compound	space group	functional	volume per atom [A^3/atom]	lab value
MgAlGeN3	P21	DFT (r2SCAN)	11.3	-
monoclinic OsO3	P21/c	r2SCAN+rVV10	11.4	-
trigonal MnRuO3(SO4)	P-3	r2SCAN+U+rVV10	10.8	-
BaNi2Cl6	Fd-3m	r2SCAN+U	25.4	-
orthorhombic MnRu2Se5	Pmn21	r2SCAN+rVV10	18.5	-
tetragonal V4Mn	I4/m	DFT (r2SCAN)	12.6	-
triclinic PrB2O4Cl	P-1	r2SCAN+rVV10	13.1	volume = 13.12 Å³/atom (diffraction)
monoclinic Ni3AgAs3	Pm	r2SCAN+rVV10	14.6	-
monoclinic YAuF6	P21/c	DFT (r2SCAN)	13.6	-
monoclinic BaSiBi2	P21	DFT (r2SCAN)	34.4	-
Ti2Mn	I4/mmm	DFT (r2SCAN)	14.7	-
triclinic FeNb2O7	P-1	r2SCAN+U+rVV10	11.6	-